Simulation summary

compound & space group & case & experiment & theory & remark & result \\
\hline
Sb$_2$SeTe$_2$ & - & isolated sheet & - & PBE+D3 & doubtful & electron affinity 4.55 eV \\
BaFCl & P4/nmm & - & - & HSE06@PBE & - & calculated band gap 6.81 eV \\
TaAsP & P2/c & 2 + 2 superlattice & - & GGA-PBE & - & mean distance from As to its 6 nearest neighbours 2.710 Å; mean distance from P to its 6 nearest neighbours 2.663 Å \\
CdO & Fm$\bar{3}$m & - & volume = 12.94 Å³/atom (diffraction) & GGA-PBEsol & - & volume 12.9 Å³ per atom \\
Pt$_2$GeSi & Pmn2$_1$ & - & - & GGA-PBE & - & formation energy -0.56 eV per atom \\
TiZrSe$_4$ & P$\bar{3}$m1 & 2 + 2 superlattice & - & PBE+D3(BJ) & - & density 5.659 g/cm³; mean distance to the nearest neighbour 2.615 Å; lattice constant a 3.611 Å; lattice constant c 23.64 Å; mean distance from Ti to its 6 nearest neighbours 2.569 Å; mean distance from Zr to its 6 nearest neighbours 2.661 Å \\
Zr$_2$CN & P4/nmm & - & - & MACE-MPA-0 (machine-learned potential) & - & volume 12.7 Å³ per atom \\
InS & - & isolated sheet, two layers, turned 180°, S over a hollow & - & LDA & - & ionization energy 6.25 eV \\
SnAlNi$_2$Cu$_3$Ag & Pmm2 & 1 + 1 superlattice & - & GGA-PBEsol & - & density of states within about 0.4 eV of the Fermi level 0.468 states/eV per atom \\
ZnCdSSe & P3m1 & - & - & GGA-PBEsol & - & formation energy -0.65 eV per atom \\
Zn$_4$Se$_2$TeS & Pm & 2 + 2 superlattice & - & SevenNet-l3i5 (machine-learned potential) & - & volume 24.3 Å³ per atom \\
Ni$_2$BC & Pmma & 1 + 1 superlattice & - & GGA-PBEsol & - & volume 7.8 Å³ per atom \\
SnZrHfSiO$_8$ & I$\bar{4}$m2 & 1 + 1 superlattice & - & revTPSS & doubtful: it includes the strain energy of another functional's geometry & formation energy -2.73 eV per atom \\
WSSe & - & isolated sheet, two layers, turned 180°, S over Se & - & HSE & doubtful & ionization energy 4.82 eV \\
Ga$_2$PSb & Cm & - & - & revPBE+D3(BJ) & - & volume 23.9 Å³ per atom \\
AlGa$_2$InP$_4$ & Pm & - & - & GGA-PBEsol & - & density 3.921 g/cm³; mean distance to the nearest neighbour 2.379 Å; lattice constant a 6.798 Å; lattice constant b 3.927 Å; lattice constant c 6.815 Å; β of the conventional cell 109.4 ° \\
PtBaAs & P6$_3$/mmc & - & - & LDA & - & volume 25.0 Å³ per atom \\
V$_2$NbHfTa$_2$C$_4$ & Pm & 1 + 1 superlattice & - & MACE-MPA-0 (machine-learned potential) & - & bulk modulus 251 GPa \\
AlInSb$_2$ & R3m & - & - & r²SCAN & - & volume 32.3 Å³ per atom \\
Ga$_2$AlP$_3$ & P3m1 & - & - & GGA-PBEsol & - & hole mass (harmonic mean over directions) 0.243 m_e \\
PtZrGe & F$\bar{4}$3m & - & - & PET-OMat-S (machine-learned potential) & - & shear modulus (Hill average) 56.54 GPa; Young's modulus (Hill average) 149.6 GPa; elastic constant C11 196.9 GPa; elastic constant C12 113.2 GPa; elastic constant C44 69.12 GPa \\
InTe & - & sheet, two layers, parallel, Te over Te & - & HSE & - & electron affinity 3.68 eV \\
NiPdSTe & P3m1 & - & - & PBE+D2 & doubtful: it includes the strain energy of another functional's geometry & formation energy -0.16 eV per atom \\
Sb$_2$Se$_2$Te & - & isolated sheet, two layers, turned 180°, Se over Sb & - & LDA & doubtful & electron affinity 4.27 eV \\
CdF$_2$ & - & isolated sheet, two layers, turned 180°, F over Cd & - & PBE+D3(BJ) & - & calculated band gap 3.29 eV \\
Si$_3$CSn$_2$ & Cm & - & - & GGA-PBEsol & - & volume 19.3 Å³ per atom \\
fluorite-type CoSi$_2$ & - & - & density = 4.9 g/cm³ (300 K), a = 5.356 Å (CaF2 structure, 298 K) & GGA-PBE & - & density 4.965 g/cm³; mean distance to the nearest neighbour 2.321 Å; lattice constant a 5.360 Å; mean distance from Co to its 8 nearest neighbours 2.321 Å \\
CdCl$_2$ & - & isolated sheet & - & HSE & - & ionization energy 8.91 eV \\
AlWTiC & P6$_3$mc & - & - & r²SCAN & - & density 8.437 g/cm³; mean distance to the nearest neighbour 2.274 Å; lattice constant a 3.004 Å; lattice constant c 13.64 Å; mean distance from Ti to its 3 nearest neighbours 2.091 Å \\
GeC$_3$ & P$\bar{4}$m2 & - & - & GGA-PBEsol & - & calculated band gap 1.28 eV \\
ZrHfCN & P4/mmm & - & - & SCAN & doubtful: it includes the strain energy of another functional's geometry & formation energy -1.60 eV per atom \\
NbMoSe2S2 & P-6m2 & 2 + 2 superlattice & - & PBE+D3(BJ) & - & volume 19.1 Å³ per atom \\